DFT results

Calculations on tetragonal As2FeRbZr (I-4m2) (ferromagnetic (101) sheets with alternating magnetization) with DFT-PBEsol yield a density of 5.064 g/cm3 and an average distance from each atom to its closest neighbor of 2.772 angstrom.
With PBE+U, we obtain for hexagonal CoF4KLi (P63) a formation energy of -2.75 eV atom⁻¹.
With DFT (LDA), we obtain for monoclinic Ni4Pt3 (Cm) (spin-restricted) (remark: doubtful: it includes the strain energy of another functional's geometry) a relative energy E_rel (FM-initialized state taken as zero) of 18.91 meV per Ni atom.
With rVV10, we obtain for trigonal Al4Ga2N3Sb3 (P3m1) (at p = 2 GPa) a DOS within ~0.4 eV of E_F of 0.302 states/eV per atom.
Calculations on orthorhombic As3Cu4Mn4P (Amm2) ((001) in-plane biaxial strain of -1%) with DFT-PBEsol (remark: not the ground state) yield a c-axis length of 12.76 angstrom, a density of 7.862 g/cm3 and an average distance from each atom to its closest neighbor of 2.362 angstrom.
Calculations on BNO4 (I-4) with WC yield a formation energy of -0.82 eV atom⁻¹.
Calculations on monoclinic MoSeTe3W (Pm) with PBE+D3(BJ) yield a lattice parameter along the a axis of 6.155 angstrom, a unit cell dimension b of 3.431 angstrom, a c-axis length of 13.27 angstrom, a density of 8.793 g/cm3, an average distance from each atom to its closest neighbor of 2.688 angstrom and a conventional unit cell angle β of 90.16 degrees.
Calculations on hexagonal CoFe2Pt (P-6m2) with EAM (force field) yield a lowest ω_opt(Γ) (< 0 if imaginary) of 62.24 cm⁻¹.
Calculations on hcp Ru with revPBE yield a DOS within ~0.2 eV of E_F of 0.856 states/eV per atom.
Calculations on Fe (I4/mmm) (+1.6% uniaxial strain along [100], other dimensions held) with SevenNet-0 (machine-learned potential) (remark: doubtful) yield an E(ε) − E(0) of 1.379 meV/atom and a tension-positive uniaxial stress of 2.489 GPa.
With DFT-PBEsol, we obtain for fcc Cu a DOS within ~0.2 eV of E_F of 0.296 states/eV per atom, an average Fermi velocity of 10.98 10⁵ m/s, a G_VRH of 59.02 GPa, a Hill Young's modulus E_H of 158.3 GPa, an elastic stiffness c11 of 206.1 GPa and an elastic stiffness c12 of 146.0 GPa. As measured, Cu (Fm-3m) has a shear modulus of 48 GPa (fcc), a Young's modulus of 117 GPa (fcc), a C11 of 168.4 GPa (cubic, single crystal, 298 K) and a C12 of 121.4 GPa (fcc).
Calculations on orthorhombic AsIn2P (Ima2) with DFT-r2SCAN yield a hole effective mass (harmonic mean over directions) of 0.098 mₑ and an energy per atom referenced to the R3m atomic arrangement of -0.628 meV/atom.
With DFT-PBE, we obtain for HfV2TaN4 (P3m1) a DOS within ~0.4 eV of E_F of 0.406 states/eV per atom.
With EAM (force field), we obtain for tetragonal Fe3Ni2 (P4/mmm) ((100) in-plane biaxial strain of -0.75%) a volume per atom of 11.3 Å^3/atom.
With PET-OMAD-S+D3(BJ) (machine-learned potential), we obtain for trigonal AlAs3Ga2 (P3m1) ((0001) in-plane biaxial strain of -1.5%) a volume per atom of 21.6 Å^3/atom.
Calculations on a sheet of VMoO5 (-1% uniaxial strain in its plane, at right angles to a shortest lattice vector) with HSE03 (remark: doubtful) yield a largest on-site spin moment of 0.642 μB.
Calculations on trigonal Al2Si2Sr (P-3m1) (under uniaxial strain of +2% in the [0001] direction) with DFT-PBE yield a DOS within ~0.2 eV of E_F of 0.120 states/eV per atom, an E(ε) − E(0) of 2.447 meV/atom and a tension-positive uniaxial stress of 1.809 GPa.
With MACE-MPA-0 (machine-learned potential), we obtain for ErAl2 (Fd-3m) a volume per atom of 20.0 Å^3/atom.
Calculations on trigonal HgS (P3121) (at p = 2 GPa) with LAK yield a volume per atom of 22.5 Å^3/atom. In the lab, HgS (P3221) at ambient pressure shows a volume of 23.55 Å³/atom (diffraction).
With DFT-HSE06, we obtain for a 2D form of GeSb2SeTe3 (uniaxial strain of +1% parallel to the shortest primitive vector) (remark: doubtful: the step to a band edge, which was taken from another method's bands, may not hold here) a theoretical band gap of 0.52 eV.
With DFT-PBEsol, we obtain for monoclinic CoGeNiSi (Pm) (under uniaxial strain of +2% in the [001] direction) a lattice parameter along the a axis of 5.258 angstrom, a unit cell dimension b of 3.151 angstrom, a c-axis length of 5.952 angstrom, a density of 7.353 g/cm3, an average distance from each atom to its closest neighbor of 2.287 angstrom and a shortest Ge nearest-neighbour distance of 2.295 angstrom.
With DFT-r2SCAN, we obtain for tetragonal Ge3LaRh (I4mm) ((110) in-plane biaxial strain of -2.4%) an out-of-plane strain ε_⊥ for the (110) orientation of 2.227 %.
With TPSS, we obtain for TaNb2WRu2 (P4mm) (-0.75% biaxial strain in the (110) plane) a DOS within ~0.2 eV of E_F of 0.805 states/eV per atom.
Calculations on orthorhombic Al3B5N8 (Pmm2) with PBE0 yield a theoretical minimum direct energy gap of 5.009 eV.
With SevenNet-0+D3(BJ) (machine-learned potential), we obtain for rhombohedral MgN2Sn (R3m) (under uniaxial strain of +3% in the [0001] direction) (remark: without LO-TO splitting) a highest optical phonon frequency at Γ of 626 cm⁻¹.
With PBE+D3(BJ), we obtain for monoclinic Nb3Se8Ta (P2/m) a volume per atom of 21.3 Å^3/atom.
With DFT-r2SCAN, we obtain for orthorhombic AlO4Ta (Cmc21) ((001) in-plane biaxial strain of +0.75%) a theoretical band gap of 3.69 eV.
With DFT-PBEsol, we obtain for hexagonal Li2PbSi (P63/mmc) (at p = 1 GPa) (remark: doubtful) a DOS within ~0.2 eV of E_F of 0.355 states/eV per atom.
Calculations on anti-K2NiF4-type Ca4OP2 ((110) in-plane biaxial strain of +1.5%) with rev-vdW-DF2 yield a volume per atom of 22.1 Å^3/atom.
Calculations on cubic C6Ni21Sb2 (Fm-3m) with DFT-PBE yield a volume per atom of 9.9 Å^3/atom.
With DFT-PBEsol, we obtain for cubic Se2Zr (Fm-3m) an average Fermi velocity of 3.412 10⁵ m/s and an energy per atom referenced to the P42/nmc structure of 55.57 meV/atom.
With GFN1-xTB (tight binding), we obtain for Sn2Si6C7Ge (P3m1) (+1.6% biaxial strain in the (0001) plane) a volume per atom of 13.2 Å^3/atom.